Formula & Symmetry & Functional & Volume [Å³ per atom] & experiment \\
\hline
Y$_{2}$Ta$_{4}$Al$_{3}$N$_{3}$ & C2/c & DFT (r2SCAN) & 15.4 & - \\
La$_{3}$Co$_{2}$Ga$_{2}$ & Immm & DFT (r2SCAN) & 24.1 & - \\
ZnMo$_{2}$O$_{4}$ & P1 & r2SCAN+U & 11.9 & - \\
NaBa$_{2}$AmO$_{6}$ & Fm$\bar{3}$m & DFT (r2SCAN) & 15.3 & - \\
Sc$_{3}$Ru$_{3}$Ge$_{2}$Si & P$\bar{6}$2m & DFT (r2SCAN) & 15.7 & - \\
Sc8Mo & I4/mmm & DFT (r2SCAN) & 23.2 & - \\
Pd8InP2 & C2/m & DFT (r2SCAN) & 15.3 & - \\
Ti$_{3}$AuC & Cmcm & DFT (r2SCAN) & 14.6 & - \\
Pd14SnSb & P4/mmm & DFT (r2SCAN) & 15.5 & - \\
K$_{2}$Pd(SO$_{4}$)$_{2}$ & P$\bar{1}$ & DFT (r2SCAN) & 16.6 & - \\
TaGaAl$_{2}$ & I4/mmm & DFT (r2SCAN) & 15.6 & - \\
La3Ni2Al3 & Cmcm & DFT (r2SCAN) & 22.6 & - \\
C$_{4}$H$_{14}$Br$_{4}$N$_{2}$Pb & P$\bar{1}$ & r2SCAN+rVV10 & 12.9 & volume = 13.11 Å³/atom (173 K, diffraction) \\
CaZr$_{2}$F$_{10}$ & C2/c & DFT (r2SCAN) & 14.4 & - \\
PbSnF6 & R-3 & DFT (r2SCAN) & 17.3 & - \\
ZrAgAl2 & P4/mmm & DFT (r2SCAN) & 17.6 & - \\
La4N2Br & R-3m & r2SCAN+rVV10 & 24.4 & - \\
La$_{4}$SeBr$_{5}$ & C2/m & r2SCAN+rVV10 & 32.4 & - \\
LaPt4Cu & P-6m2 & DFT (r2SCAN) & 18.1 & - \\
Na$_{3}$Sc$_{2}$Te$_{6}$U & C2/m & r2SCAN+rVV10 & 29.9 & - \\
Na$_{2}$WF$_{7}$ & C2/c & r2SCAN+U & 13.1 & - \\
Pt$_{4}$In & I4/m & DFT (r2SCAN) & 16.1 & - \\
Cl$_{5}$KPu & C2/c & r2SCAN+rVV10 & 29.8 & - \\
C$_{10}$H$_{12}$N$_{2}$O$_{6}$S$_{2}$ & P2$_{1}$/c & r2SCAN+rVV10 & 9.0 & - \\